Calculated properties

Zr2CoNi (P21/m), +0.5% biaxial strain in the (001) plane by EAM (force field) (remark: doubtful: it relaxed to a cell whose proportions differ from the given one's by over 8%; without LO-TO splitting) -> highest zone-center phonon 274 cm⁻¹
KBaAs (F-43m) by WC (remark: without LO-TO splitting) -> highest zone-center phonon 130 cm⁻¹
PbCdS2 (P3m1) by LDA+SOC (remark: doubtful: it includes the strain energy of another functional's geometry) -> formation energy -0.5 eV per atom
BaZnS2O8 (R-3) by r2SCAN+D4 -> calculated smallest direct gap 6.409 eV
ScPt7 (Fm-3m) by DFT-PBEsol -> phonon-limited resistivity at 300 K 12 μΩ cm
PbGa2Te4 (Cccm) by DFT-PBEsol -> volume 31 Å³ per atom
SiP (P-3m1), +1% biaxial strain in the (0001) plane by PET-OMat-S+D3(BJ) (machine-learned potential) -> mean lattice thermal conductivity at 300 K 54.28 W/(m K), lattice thermal conductivity across the c axis at 300 K 78.62 W/(m K), lattice thermal conductivity along the c axis at 300 K 5.597 W/(m K), mean lattice thermal conductivity at 300 K with a single isotope of each element 55.63 W/(m K)
HfZr3P2 (I4mm) by hybrid DFT (HSE06) -> density of states within about 0.2 eV of the Fermi level 0.447 states/eV per atom
Ti2Sn3S10 (P-3m1) by MACE-MPA-0+D3(BJ) (machine-learned potential) -> shear modulus (Hill average) 27.47 GPa, Young's modulus (Hill average) 69.04 GPa, elastic constant C11 140.6 GPa, elastic constant C12 41.84 GPa, elastic constant C13 16.29 GPa, elastic constant C33 52.92 GPa
InAl2P3 (Imm2), at 2 GPa by GFN1-xTB (tight binding) -> volume 22 Å³ per atom
YSc2AlN4 (R-3m), +0.8% biaxial strain in the (10-10) plane by WC -> calculated smallest direct gap 1.169 eV
LaGaSe2 (P21) by rMS-RPBEl -> calculated band gap 0.7 eV
CrB-type TaB, +4.5% shear strain between [100] and [010] by DFT-PBEsol -> lowest optical phonon at the zone centre (negative if imaginary) 167.5 cm⁻¹
HfMoSi2C4 (P3m1) by DFT (r2SCAN) -> lowest optical phonon at the zone centre (negative if imaginary) 40.53 cm⁻¹
KS8 (I-4m2) by hybrid DFT (HSE06) -> calculated band gap 0.0 eV
Ti2ZnGa (P4/mmm) by AM05 -> density of states within about 0.2 eV of the Fermi level 0.909 states/eV per atom, mean Fermi velocity 2.981 10⁵ m/s
AuAlS2 (C2/c), +1.5% biaxial strain in the (001) plane, other dimensions held by evGW0@PBEsol -> calculated smallest direct gap 1.911 eV
TaPt3 (P4/mmm) by DFT (r2SCAN) -> formation energy -0.5 eV per atom
AgCu4Sn (F-43m) by DFT (LDA) -> volume 14 Å³ per atom
melonite (NiTe2) by DFT (r2SCAN) -> volume 23 Å³ per atom; vs lab value: volume = 22.94 Å³/atom (diffraction)
KS (P-6m2) by DFT (r2SCAN) (remark: doubtful: two programs disagree under PBEsol) -> lattice thermal conductivity along the c axis at 300 K 1.005 W/(m K)
Sc2ZnSi2 (P4/mbm) by DFT-PBEsol -> density of states within about 0.2 eV of the Fermi level 0.272 states/eV per atom, shear modulus (Hill average) 77.34 GPa, Young's modulus (Hill average) 186.2 GPa, elastic constant C11 171.6 GPa, elastic constant C12 69.37 GPa, elastic constant C13 67.68 GPa
Au2CuPS4 (I-4) by DFT (LDA) -> volume 19 Å³ per atom
Ba2ZrSnN4 (I-4) by HLE17 -> electron effective mass 0.63 electron masses